First-principles data

| formula | space group | experiment | theory | formation enthalpy [eV/atom] |
|---|---|---|---|---|
| tetragonal Nb₅Ni₄P₄ | I4/m | - | r²SCAN+rVV10 | -0.95 |
| tetragonal Mg₁₄CdZnO₁₆ | P4/mmm | - | r²SCAN | -2.75 |
| monoclinic Fe₇Ni₃ | C2/m | - | r²SCAN | -0.04 |
| cubic magnesium peroxide | - | formation enthalpy -148.9 kcal/mol (298 K) | r²SCAN | -1.87 |
| monoclinic Cu₂ZnSiTe₂S₂ | C2 | - | r²SCANh | -0.46 |
| NaAg3Ti2Se6 | P1 | - | r²SCAN+rVV10 | -0.81 |
| monoclinic KLiCrO₄ | Cc | - | r²SCAN | -2.15 |
| triclinic CaTi₄O₈ | P-1 | - | r²SCAN+U | -3.23 |
| K7Na3Zn4Ge4S17 | P-43m | - | HSE06 | -1.02 |
| trigonal Ba₂HfSi₂O₈ | P-3 | - | r²SCAN | -3.33 |
| orthorhombic CsAu₅Ga₈ | Cmmm | - | r²SCAN+rVV10 | -0.22 |
| monoclinic KTlSc₄Te₈ | C2/m | - | PBEsol | -1.00 |
| tetragonal Cu₂ZnTiS₄ | I-42m | - | HSEsol | -0.90 |
| hexagonal ordered PdTe₀.₅Se₀.₅ | P-6m2 | - | r²SCAN | -0.32 |
| rhombohedral Co₆Ni₉Ga | R-3m | - | r²SCAN | -0.01 |
| hexagonal strontium disilicide | P6₃/mmc | SrSi2 (I41/amd): formation enthalpy -120.9 kJ/mol (298 K, Knudsen effusion mass spectrometry and weight loss) | r²SCAN | -0.39 |